According to GGA-PBEsol, D03 Fe₃Ni has a polycrystalline P-wave velocity of 6.058 km s⁻¹, a S-wave velocity of the polycrystalline material of 3.068 km s⁻¹ and an elastic-constant Debye temperature TD of 458.9 K.

At the GGA-PBE level, NbW₃ (Fm3̄m) shows a polycrystalline P-wave velocity of 5.149 km s⁻¹, a S-wave velocity of the polycrystalline material of 2.719 km s⁻¹ and an elastic-constant Debye temperature TD of 355.6 K.

When PbS (Fm-3m) is measured, the longitudinal speed of sound is 3.649 km/s (295 K, Voigt-Reuss-Hill average of measured elastic constants), the transverse speed of sound is 1900 m/s, or 1.9 km/s (300 K, ultrasonic pulse-echo) and the Debye temperature is 228 K. According to MACE-MPA-0 (machine-learned potential), galena (lead sulfide) has a polycrystalline P-wave velocity of 3.387 km s⁻¹, a S-wave velocity of the polycrystalline material of 1.861 km s⁻¹ and an elastic-constant Debye temperature TD of 205.2 K.

In the lab, HgS (cinnabar, P3121) shows a longitudinal speed of sound of 2.4 km/s and a transverse speed of sound of 1.27 km/s. In the lab, HgS (phase not stated) shows a Debye temperature of 152 K (calorimetric, extrapolated to 0 K). According to GGA-PBEsol, beta-mercury sulfide (remark: doubtful) has a polycrystalline P-wave velocity of 3.223 km s⁻¹, a S-wave velocity of the polycrystalline material of 1.349 km s⁻¹ and an elastic-constant Debye temperature TD of 154.3 K.

At the GGA-PBEsol level, Al₃GaAs₃Sb (Pm) shows a polycrystalline P-wave velocity of 5.215 km s⁻¹, a S-wave velocity of the polycrystalline material of 2.951 km s⁻¹ and an elastic-constant Debye temperature TD of 337.2 K.

According to PET-OMAD-S+D3(BJ) (machine-learned potential), In₂AlGa₃Sb₂As₄ (C2) has a polycrystalline P-wave velocity of 4.156 km s⁻¹, a S-wave velocity of the polycrystalline material of 2.183 km s⁻¹ and an elastic-constant Debye temperature TD of 246.7 K.

At the r²SCAN+D4 level, CuAg₃Br₄ (P4̄3m) shows a polycrystalline P-wave velocity of 2.759 km s⁻¹, a S-wave velocity of the polycrystalline material of 0.567 km s⁻¹ and an elastic-constant Debye temperature TD of 63.65 K.

At the PET-OMAD-S+D3(BJ) (machine-learned potential) level, Al4As3P (P-43m) shows a polycrystalline P-wave velocity of 6.021 km s⁻¹, a S-wave velocity of the polycrystalline material of 3.259 km s⁻¹ and an elastic-constant Debye temperature TD of 388.6 K.

At the MACE-MPA-0 (machine-learned potential) level, In6AlGaP8 (Pm) shows a polycrystalline P-wave velocity of 5.137 km s⁻¹, a S-wave velocity of the polycrystalline material of 2.691 km s⁻¹ and an elastic-constant Debye temperature TD of 305.6 K.

When BN (F-43m) is measured, the longitudinal speed of sound is 16000 m/s (zinc blende, orientational average, inelastic X-ray scattering), the transverse speed of sound is 10780 m/s (zincblende, orientational average, from measured elastic moduli) and the Debye temperature is 1700 K (zincblende). At the GGA-PBEsol level, zinc-blende boron nitride shows a polycrystalline P-wave velocity of 16.04 km s⁻¹, a S-wave velocity of the polycrystalline material of 10.52 km s⁻¹ and an elastic-constant Debye temperature TD of 1901 K.

Measurements on Mn (A12, I-43m) find a longitudinal speed of sound of 5560 m/s and a transverse speed of sound of 3280 m/s. Measurements on Mn (cubic) find a Debye temperature of 400 K. At the PET-OMat-S (machine-learned potential) level, Mn (Fm-3m) shows a polycrystalline P-wave velocity of 4.367 km s⁻¹, a S-wave velocity of the polycrystalline material of 2.720 km s⁻¹ and an elastic-constant Debye temperature TD of 399.1 K.

At the GFN1-xTB (tight binding) level, Ga₄Al₄N₂As₅P (Cm) shows a polycrystalline P-wave velocity of 5.018 km s⁻¹, a S-wave velocity of the polycrystalline material of 2.811 km s⁻¹ and an elastic-constant Debye temperature TD of 346.2 K.